With PW91, we obtain for the (001) facet of rutile-type vanadium(II) fluoride (t_film = 8.1 Å) a workfunction of 2.49 eV.
With r²SCAN, we obtain for the (010) facet of Cu2InLaO4 [C2/m] (t_film = 7.3 Å) a calculated direct band gap of 1.732 eV.
With r²SCAN, we obtain for the (010) surface of CaF2 [Pmc21] (8.3 Å film) a mean nearest-neighbour (NN) spacing of 2.232 Å, an extent of the slab's atomic coordinates along the surface normal of 6.993 Å and a separation of the closest pair of atoms of 2.123 Å.
With PET-OMAD-S (machine-learned potential), we obtain for the (110) facet of S4SnTi [Imma] (t_film = 7.5 Å) a surface energy γ of 0.38 J m⁻².
With GGA-PBEsol, we obtain for the (11-20) surface of CdZnNCl [R3m] (6.9 Å film) a calculated band-gap energy of 1.14 eV.
Calculations on the (11-20) facet of AuCuSn2 [P-6m2] (t_film = 6.3 Å) with r²SCAN (remark: doubtful: it includes the strain energy of another functional's geometry) yield a surface energy γ of 0.82 J m⁻².
With DFT-LDA, we obtain for the (001) surface of Na4SnS4 [P-421c] (6.9 Å film) an electron affinity (EA) of 4.11 eV.
With rVV10, we obtain for an As substitutional on S (As_S) (next to 3 Hf) in HfS2Se2Ti [P3m1] (site fraction 1/8) a lattice constant a of 3.633 Å, a unit-cell edge length c of 11.84 Å, a ⟨d⟩ from the doped site to its 3 NNs of 2.676 Å and a lattice volume change on a per-atom basis of -0.849 %.
Calculations on an ultrathin sheet of berndtite (tin disulfide) [P-3m1] (number of layers: 5) with PBE0@PBE yield a calculated direct band gap of 3.154 eV. In experiments on bulk SnS2 (CdI2 type (C6), P-3m1), the smallest direct gap is 2.88 eV (direct transition, optical absorption).
Calculations on the (100) facet of NbW [Cmmm] (t_film = 11.3 Å) with PET-OMAD-S (machine-learned potential) yield a surface energy γ of 3.32 J m⁻².
Calculations on a neutral Se interstitial in Ge4SSeTe2 [Pm] (under -1.5% of biaxial strain in the (010) plane (on the ordered crystal's own axes), 32-atom cell, from the pure elements) with PET-OMat-S (machine-learned potential) yield a formation energy of 1.21 eV.
With GGA-PBEsol, we obtain for a neutral Zn vacancy (V_Zn) in Mg3O4Zn [C2/m] (periodic cell with 32 atoms) a mean radial shift ⟨Δr⟩ of the defect's first neighbours (negative if inward) of 0.120 Å and a largest atomic shift in the host crystal of 0.125 Å.
Calculations on the (010) facet of indium oxide (In2O3) [Pbcn] (t_film = 11.0 Å) with GGA-PBEsol yield a calculated band-gap energy of 0.35 eV. As measured, bulk In2O3 (bixbyite, Ia-3) has a band gap of 2.9 eV.
With HSE, we obtain for the (0001) facet of alpha-quartz silica (t_film = 7.3 Å) a calculated direct band gap of 5.183 eV. In experiments on bulk SiO2 (P42/mnm), the optical gap is 8.75 eV (single crystal, 290 K, optical absorption threshold).
Calculations on the (11-20) facet of magnesium tin nitride (MgSnN2) [R3m] (t_film = 6.7 Å) with r²SCAN (remark: doubtful: it includes the strain energy of another functional's geometry) yield a surface energy γ of 1.53 J m⁻².
Calculations on the (100) facet of thallium gallium diselenide (TlGaSe2) [I4/mcm] (t_film = 7.8 Å) with DFT-LDA yield a surface energy γ of 0.27 J m⁻².
With GGA-PBEsol, we obtain for RuCoAl2 [P4/mmm] a lattice constant a of 2.912 Å, a unit-cell edge length c of 5.795 Å, a crystal density of 7.229 g/cc, a mean nearest-neighbour (NN) spacing of 2.505 Å and a separation of the closest pair of atoms of 2.491 Å.
With GGA-PBEsol, we obtain for the (111) facet of B32 CdLi (t_film = 3.8 Å) (remark: doubtful) a DOS within ~0.2 eV of EF of 0.292 states/eV per atom.
With PET-MAD-S 1.6 (machine-learned potential), we obtain for the (110) facet of bcc indium (t_film = 10.8 Å) a surface energy γ of 0.34 J m⁻². In the lab, In (I4/mmm) shows a mean surface energy of 0.63 J/m² (generally measured just below the melting point).
With HSE, we obtain for the (100) facet of BiCs5Sb2Sr2 [I4mm] (t_film = 12.0 Å) an electron affinity (EA) of 1.82 eV.
With DFT-LDA, we obtain for monoclinic cobalt monogermanide [C2/m] (remark: doubtful: the average over energy may be far from the value at the Fermi level itself, and can even change the other way) a DOS within ~0.2 eV of EF of 0.585 states/eV per atom.
With DFT-LDA, we obtain for a Ge substitutional on Sn (Ge_Sn) (site 2 of 2) in Ag5NiSn2 [Pmm2] (25% Ge substitution) a lattice constant a of 4.557 Å, a b of 5.669 Å, a unit-cell edge length c of 5.105 Å, a ⟨d⟩ from the doped site to its 12 NNs of 2.799 Å and a lattice volume change on a per-atom basis of -0.816 %.
Calculations on S3SeSn2 [R-3m] with DFT-LDA yield a calculated band-gap energy of 0.62 eV.
Calculations on the (11-20) facet of CuPt-ordered GaInP2 [R3m] (t_film = 8.0 Å) with HSE06@PBE yield a calculated direct band gap of 2.303 eV. Experiment gives bulk GaInP2 (CuPt-ordered, R3m) a band gap of 1.8 eV (298 K, spontaneously ordered sample, approximate value).